First-principles data

| compound | space group | system | functional | remark | result | observed |
|---|---|---|---|---|---|---|
| Na2ZrTe3 | C2/m, #12 | - | Boltzmann equation in the hybrid HSE06 | - | share of the lattice thermal conductivity that is tunnelling between modes at 300 K by the Boltzmann equation in HSE06 25.93 %; ratio of the best direction's lattice thermal conductivity to the worst's at 300 K by the Boltzmann equation in HSE06 1.64; lattice thermal conductivity in its worst direction at 300 K by the Boltzmann equation in HSE06 0.53 W/(m K); mean width of the phonons, as a share of their frequency, at 300 K by the Boltzmann equation in HSE06 6.93 %; mean lattice thermal conductivity in HSE06 at 300 K 0.70 W/(m K) | - |
| ZnCo2O4 | Fd-3m | - | r²SCAN+U | - | shear modulus 94 GPa; Young's modulus 249 GPa | - |
| Mg3MnO4 | Cmmm, #65 | - | r²SCAN+U | - | shear modulus 112 GPa; Young's modulus 274 GPa | - |
| HfIn4C4 | P-3m1 | (0001) surface | PBEsol | - | surface energy 0.37 J/m2 | - |
| DyTiSi | P4/nmm, #129 | - | r2SCAN | 4f moments left out | largest atomic moment 0.69 μB; magnetisation 0.09 T; size of the spin polarisation at Fermi level 29 %; lead of parallel spins over the best other order 37 meV per magnetic atom | ordered moment = 9.4 μB (for Dy, 2 K, neutron powder diffraction) |
| MgHgSi2P4 | I-4, #82 | - | HSE06 | - | energy of formation -0.33 eV/atom | - |
| Sc3Sn | P63/mmc, #194 | - | r²SCAN, with independent particles | - | film's extinction coefficient k at 193 nm 2.37; film's refractive index n at 193 nm 1.24; thickness for an optical density of 3 at 193 nm 47 nm | - |
| SrLa3Te4 | R-3m, #166 | - | r²SCAN+rVV10 | - | bulk modulus 53 GPa | - |
| NiAsO3 | R3 | - | r²SCAN+U | - | volume 10.3 Å³/atom | - |
| ThFe4Co | P-6m2, #187 | (20-21) slab | r2SCAN | - | surface energy 2.05 J/m2 | - |
| LiLa3MnO7 | P21/m, #11 | (10-2) slab | r2SCAN | - | surface energy 1.09 J/m2 | - |
| holmium aluminate | Pnma, #62 | - | r²SCANh | - | electronic permittivity 3.70; lowest optical vibration at Γ 102 cm⁻¹; highest vibration at Γ, with the longitudinal shift 775 cm⁻¹ | - |
| Gd3ScO6 | Cmc21, #36 | (110) slab | r²SCAN+rVV10 | - | surface energy 1.18 J/m2 | - |
| chalcopyrite cadmium tin arsenide | I-42d, #122 | - | Boltzmann equation in r²SCAN+rVV10 | - | share of the lattice thermal conductivity that is tunnelling between modes at 300 K by the Boltzmann equation in r2SCAN 1.57 %; mean width of the phonons, as a share of their frequency, in r2SCAN with dispersion forces at 300 K 1.3 % | - |
| Ti5N2 | C2/c, #15 | - | linear response in r²SCAN | - | electron-phonon coupling λ 0.35 | - |
| PbB2Se4 | Pmna | - | HSE06 | - | calculated band gap 0.56 eV | - |